Calculated properties

We ran vdW-DF3-opt2 on AgCu4 (space group I4/mmm) and found that its density of states within about 0.4 eV of the Fermi level is 0.280 states/eV per atom.
We ran r2SCAN on a zinc-on-silver substitution (ZnAg) in Mo5Ag2 (space group I4/mmm) (dopant: Zn, 25%) (remark: doubtful) and found that its lattice constant c is 22.57 Å.
We ran LDA on a (10-10)-oriented surface of Y3PdIn2Al3 (space group P-62m) (18.5 Å thick film) (remark: doubtful: it includes the strain energy of another functional's geometry) and found that its surface energy is 1.46 J/m2.
When the (010) surface of RbKC2 (space group Pnma) (8.6 Å film) is calculated with PBEsol, the electron affinity is 0.80 eV.
We ran HSE12s on PtFe5 (space group P-1) (remark: doubtful: the cell isn't fully relaxed) and found that its computed band gap is 0.00 eV.
We ran SCAN+rVV10 on a zirconium-on-tantalum substitution (ZrTa) in TaNb2Mo3 (space group Cmm2) (substitution level 1/4) (remark: doubtful: it includes the strain energy of another functional's geometry) and found that its substitution energy is 0.70 eV.
We ran MACE-MPA-0 (machine-learned potential) on CoInAgCu2 (space group Cmcm) and found that its energy of formation is 0.14 eV/atom.
When zirconium triselenide (space group P21/m) is calculated with r²SCAN+D3(BJ), the lattice constant a is 5.428 Å, the lattice constant b is 3.759 Å, the lattice constant c is 9.479 Å and the β of the conventional cell is 97.46 °. Measurements on ZrSe3 (P21/m) find a = 5.411, b = 3.749, c = 9.44 Å (on the paper's own axes).
We ran r²SCANh on a nitrogen-on-oxygen substitution (NO) (site 1 of 2) in CsK2YbP2O8 (space group P-3m1) (substitution level 1/16) (remark: 4f levels left out; 4f moments left out) and found that its computed widest gap near the Fermi level is 3.980 eV, its computed gap between filled and empty levels is 1.056 eV, its net spin moment of the cell is 1 μB and its largest spin moment on one atom is 0.574 μB.
We ran r2SCAN on ordered Sn0.125Si0.875C (space group Fmm2) and found that its computed widest gap near the Fermi level is 1.653 eV and its computed gap between filled and empty levels is 1.653 eV.
We ran MACE-MPA-0 (machine-learned potential) on Al2SnTe (space group I-42d) and found that its volume is 30.7 Å³/atom.
We ran r2SCAN on BaCaGe (space group Pnma) and found that its computed smallest direct gap is 0.473 eV.
When Ni substituting for Au (6-fold site) in Au7ZnIn2Sb2 (space group Fmmm) (1 in 14) is calculated with PET-OMat-S (machine-learned potential), the substitution energy is 0.27 eV.
When TiFe3Al2 (space group P4/mmm) is calculated with EAM (force field), the shear modulus (Hill average) is 35.76 GPa, the Young's modulus (Hill average) is 94.35 GPa, the elastic constant C11 is 121.0 GPa, the elastic constant C12 is 78.07 GPa, the elastic constant C13 is 78.53 GPa and the elastic constant C33 is 87.88 GPa.
When Sn substituting for In in Pt7In (space group Fm-3m) (1 in 4) is calculated with optPBE-vdW, the density of states within about 0.4 eV of the Fermi level is 1.093 states/eV per atom.
When neutral silver on the hafnium site (AgHf) (next to 9 Ag and 1 Pd) in Hf2PdAg3 (space group P4mm) (24-atom supercell) is calculated with r2SCAN, the mean outward shift of the defect site's first shell of neighbours is 0.000 Å and the largest shift of a host atom is 0.110 Å.